Calculated properties

Calculations on CaBe2As2 [P-3m1] (-2% uniaxial strain along [0001]) with GW (G₀W₀@PBEsol) yield a calculated energy gap of 1.3 eV.

Calculations on monoclinic NiFeRu2 [C2/m, No. 12] (ε_biax = +2.4% in the (001) plane) with PW91 yield a calculated energy gap of 0.0 eV.

With GFN1-xTB (tight binding), we obtain for monoclinic ordered W0.75Mo0.25S1.25Se0.75 [Pm, No. 6] (remark: doubtful: it relaxed to a cell whose proportions differ from the given one's by over 8%) a calculated energy gap of 1.5 eV.

Calculations on CdZnGeO4 [Imma] with r2SCAN yield a calculated energy gap of 1.5 eV.

Calculations on monoclinic Ti3WSi4 [Pm, No. 6] (under an applied pressure of 7.5 GPa) with rVV10 yield a calculated energy gap of 0.0 eV.

Calculations on alpha-zirconium nitride iodide with PBE0@PBE yield a calculated energy gap of 3.1 eV.

Calculations on orthorhombic FeB2 (iron diboride) [Pnma, No. 62] (ε_biax = +1% in the (010) plane) with GW (G₀W₀@PBE) yield a calculated energy gap of 0.5 eV.

With LDA, we obtain for tetragonal Sn2LaKO6 [P4/mmm, No. 123] a calculated energy gap of 1.7 eV.

With r2SCAN, we obtain for trigonal ordered Sn0.25Si1.25Ge0.5C [P3m1, No. 156] (ε_biax = +1.5% in the (10-10) plane) a calculated energy gap of 0.0 eV.

Calculations on wurtzite GaP [P63mc] with HSE06@PBE yield a calculated energy gap of 2.2 eV. In the lab, GaP (P63mc) shows a band gap of 2.19 eV (nanostructure, film, 10 K, photoluminescence excitation).

Calculations on orthorhombic CaO3 [Pmm2, No. 25] with r2SCAN yield a calculated energy gap of 0.0 eV.

Calculations on orthorhombic-II zirconium(IV) oxide with BLYP yield a calculated energy gap of 3.1 eV. Experiment gives ZrO2 (P21/c) a band gap of 5.5 eV.

Calculations on CaSnF4 [P21] with HSEsol yield a calculated energy gap of 4.8 eV.

With rVV10, we obtain for hexagonal Mo3TiS8 [P-6m2, No. 187] a calculated energy gap of 0.0 eV.

With PBEsol, we obtain for orthorhombic MgNb2O6 (magnesium metaniobate) [Pbcn, No. 60] (shear strain of +2.25% between the [100] and [010] directions) a calculated energy gap of 3.6 eV. Measurements on unstrained MgNb2O6 (Pbcn) find an optical gap of 4.2 eV (single crystal, 15 K, optical absorption edge).

With LDA, we obtain for hexagonal ordered W0.5Mo0.5Te2 [P-6m2, No. 187] (under an applied pressure of 4.5 GPa) a calculated energy gap of 0.4 eV.

With PBE, we obtain for rhodochrosite (manganous carbonate) (spin-paired calculation) a calculated energy gap of 0.0 eV.

Calculations on orthorhombic Al2Sr4PN [Amm2, No. 38] (cell parameters taken from Sr4In2PN) with PBE yield a calculated energy gap of 0.0 eV.

With HSEsol, we obtain for monoclinic Sn2ZrPb3O9 [Cm, No. 8] a calculated energy gap of 4.1 eV.

With RPBE, we obtain for TiSnSe4 [Imma] a calculated energy gap of 0.0 eV.

Calculations on Ga3AlP4 [P3m1] with GW (G₀W₀@PBE) (remark: doubtful: the step to a band edge, which was taken from another method's bands, may not hold here) yield a calculated energy gap of 2.1 eV.

Calculations on Ga2InB3N6 [R3] (at 3 GPa) with rev-vdW-DF2 yield a calculated energy gap of 1.8 eV.

Calculations on orthorhombic HfSnO4 [Cmmm, No. 65] with PBE0 yield a calculated energy gap of 4.8 eV.

With PBE0@PBE, we obtain for rhombohedral ordered In1.5Ga0.5O3 [R3, No. 146] (shear strain of +2.25% between the [0001] and [11-20] directions) a calculated energy gap of 3.3 eV.

Calculations on cubic ZnTe (zinc telluride) [F-43m, No. 216] (ε_biax = +1.6% in the (001) plane) with GW (G₀W₀@PBE) yield a calculated energy gap of 2.1 eV. In experiments on unstrained ZnTe (cubic, F-43m), the band gap is 2.25 eV (300 K).

With AM05, we obtain for cubic MoZnSr2O6 (under an applied pressure of 7.5 GPa) a calculated energy gap of 2.0 eV. In the lab, MoZnSr2O6 (I4/m) at ambient pressure shows a band gap of 2.7 eV (powder, diffuse reflectance).

With PBE, we obtain for tetragonal SrTiO3 [I4/mcm] a calculated energy gap of 1.9 eV. When it is measured, the band gap is 3.22 eV (perovskite, single crystal, 8 K, photoluminescence).

Calculations on monoclinic ordered Al0.5Ga0.5As [Cm, No. 8] (ordered, space group Cm, 44% unlike pairs) with HSE06 yield a calculated energy gap of 1.7 eV.

With PBEsol, we obtain for monoclinic Cd4AsPCl2 [Pm, No. 6] (ordered, space group Pm, 62% unlike pairs) a calculated energy gap of 0.7 eV.

Calculations on tetragonal Ga3As2Sb [I-4m2, No. 119] with PBE+D4 yield a calculated energy gap of 0.0 eV.

Calculations on monoclinic ordered Sn0.5Ge0.5Se0.25Te0.75 [Cm, No. 8] with HSE06@PBE yield a calculated energy gap of 0.5 eV.

With PBEsol, we obtain for orthorhombic ordered AlP0.8As0.2 [Imm2, No. 44] (-1% [100] uniaxial strain) a calculated energy gap of 1.2 eV.